Calculated properties

| compound | symmetry | case | method | remark | result | expt. |
|---|---|---|---|---|---|---|
| beta-tin nitride(0001) slab | P6₃/m | t_film = 3.5 Å | LAK | doubtful: it includes the strain energy of another functional's geometry | E_surf 1.0 J/m² | - |
| cubic ordered PbSe₀.₇₅S₀.₂₅ | Pm3̄m | - | DFT-PBE | - | average volume per atom 30 Å³ per atom | - |
| Pt3Au | Pm-3m | - | SevenNet-0 (machine-learned potential) | - | ΔE_mix vs. Fm3̄m Pt and Fm3̄m Au 57.87 meV atom⁻¹ | - |
| monoclinic SnGeSi(010) slab | Cm | d_slab = 8.4 Å, hydrogen termination | DFT (LDA) | - | ionization energy 4.8 eV | - |
| xenotime yttrium phosphate(110) slab | I4₁/amd | t_film = 12.2 Å | PBE0 | - | ionization energy 8.9 eV | - |
| orthorhombic ReTa | Cmmm | - | PET-OMat-S (machine-learned potential) | - | heat of formation -0.2 eV per atom | - |
| Bi2Te2S | R-3m | sheet, 2 layers | PBE+D3(BJ) | - | lowest ω_opt(Γ) (< 0 if imaginary) 15.70 1/cm | - |
| lautite (CuAsS) | - | (010) slab, t_film = 3.8 Å | DFT-r2SCAN | - | DOS within ~0.2 eV of E_F 0.152 states/eV per atom | - |
| tetragonal PaYO₄ | I4₁/amd | neutral Liᵢ, 24-atom simulation cell | r2SCAN+rVV10 | doubtful | total spin moment per cell 0.989 μ_B | - |
| Ta | Im-3m | - | DFT-PBEsol | - | average volume per atom 18 Å³ per atom | volume 18.01 Å³/atom (diffraction) |
| tetragonal Cu₂SrSb₂(100) slab | P4/nmm | t_film = 6.8 Å | DFT-PBEsol | - | E_vac − E_F 4.1 eV | - |
| hexagonal ordered Ge₀.₇₅Si₀.₂₅(101̄0) slab | P6₃mc | d_slab = 13.9 Å, hydrogen termination | HSE06@PBE | - | E_vac − E_CBM 3.5 eV | - |
| InAu₃ | - | (100)-oriented slab, ~7 Å thick | DFT-PBEsol | - | lattice parameter a 5.138 angstrom; lattice constant b 5.903 angstrom; mean nearest-neighbour (NN) spacing 2.905 angstrom; out-of-plane distance between the outermost atoms 5.061 angstrom | - |
| tetragonal ordered In₀.₂Ga₀.₈As | I4̄ | - | PET-MAD-S 1.6+D3(BJ) (machine-learned potential) | - | compression modulus 63 GPa | - |
| cubic titanium (Ti) | Fm3̄m | - | DFT-r2SCAN | - | DOS within ~0.4 eV of E_F 1.554 states/eV per atom | - |
| trigonal ordered In₀.₅Al₀.₅P(112̄0) slab | P3m1 | t_film = 6.0 Å | DFT-r2SCAN | - | E_vac − E_CBM 4.3 eV | - |
| cubic ordered Sn₀.₁₂₅Si₀.₈₇₅ | P4̄3m | Ga_Si (next to 3 Si and 1 Sn), 1 out of 28 | BLYP | doubtful: it includes the strain energy of another functional's geometry | substitution energy 0.2 eV | - |
| β-silicon nitride | P6₃/m | C_N (site 1 of 2), 1 out of 16 | SevenNet-0+D3(BJ) (machine-learned potential) | - | substitution energy 3.8 eV | - |
| orthorhombic NbScSiGe(010) slab | Pmc2₁ | t_film = 15.5 Å | MACE-MPA-0 (machine-learned potential) | - | E_surf 1.8 J/m² | - |
| chalcopyrite zinc germanium phosphide | I4̄2d | - | PET-OMat-S (machine-learned potential) | - | average volume per atom 20 Å³ per atom | volume 20.05 Å³/atom (diffraction) |
| trigonal Mg₅CdSe₆ | P3m1 | - | HSE03 | - | calculated VBM–CBM gap 2.7 eV | - |
| monoclinic silver carbonate(001) slab | - | t_film = 15.0 Å | RPBE | - | ionization energy 5.9 eV | - |
| monoclinic ordered CdAs₀.₅P₁.₅ | C2 | - | DFT-HSE06 | - | calculated widest DOS gap near the Fermi level E_F 1.434 eV; calculated energy of the lowest unoccupied state relative to the highest occupied state 1.434 eV | - |
| rhombohedral BiSbSe₂Te | R3̄m | - | rVV10 | doubtful: it includes the strain energy of another functional's geometry | heat of formation -0.2 eV per atom | - |